As measured, AlScO3 (Pnma) has a volume of 9.30 Å³/atom (diffraction).
Q: What does PW91 give for AlScO<sub>3</sub> (space group R32)?
A: The volume is 10 Å³ per atom.

Task: estimate the r2SCAN+D3(BJ) result for a film with its surfaces parallel to the (001) planes of Sr<sub>2</sub>AuC (~10 Å thick).
Answer: density of states within about 0.2 eV of the Fermi level 0.865 states/eV per atom

Task: estimate the optB88-vdW result for SnPtSe<sub>4</sub> (space group P2/m) (remark: doubtful: it includes the strain energy of another functional's geometry).
Answer: formation energy -0.4 eV per atom

Q: What does PBEsol give for a (010) slab of Si<sub>3</sub>CSn<sub>2</sub> (space group Imm2) (11.8 Å thin film)?
A: The work function is 4.4 eV.

Task: estimate the r2SCAN result for a (010) slab of InGa<sub>4</sub>AlN<sub>6</sub> (space group Cm) (14.7 Å thin film).
Answer: surface energy 1.8 J/m²

Q: What does PBE give for a film with its surfaces parallel to the (10-10) planes of Sc<sub>2</sub>GaN<sub>3</sub> (~8 Å thick ({211} of the parent cubic lattice))?
A: The calculated smallest direct gap is 0.952 eV.

Task: estimate the PBEsol result for ordered Zn<sub>0.75</sub>Cd<sub>0.25</sub>Te (space group P-43m).
Answer: density 5.814 g/cm³, mean distance to the nearest neighbour 2.653 Å, lattice constant a 6.161 Å, mean distance from Cd to its 4 nearest neighbours 2.768 Å and mean distance from Zn to its 4 nearest neighbours 2.636 Å

Task: estimate the revPBE result for NaCuCo<sub>2</sub>O<sub>4</sub> (space group P-1).
Answer: volume 10 Å³ per atom